Computed values

When SrTiO3 (Pm-3m) is measured, the electron mass is 1.8 mₑ (roughly, a density-of-states mass, at light doping, below 9 K, from the electronic specific heat, on Nb-doped single crystals).
Q: What does PW91 give for cubic strontium titanium oxide (uniaxial strain ε = +1% along [110])?
A: The electron effective mass m* is 0.58 mₑ.